First-principles data

| Crystal | Space group | Method | Volume per atom [Å^3/atom] | measured |
|---|---|---|---|---|
| Sr2IrNi2 | Immm | BEEF-vdW | 21.6 | - |
| SrP | Immm | PET-OMat-S (machine-learned potential) | 30.3 | SrP (P-62m): volume 28.14 Å³/atom (diffraction) |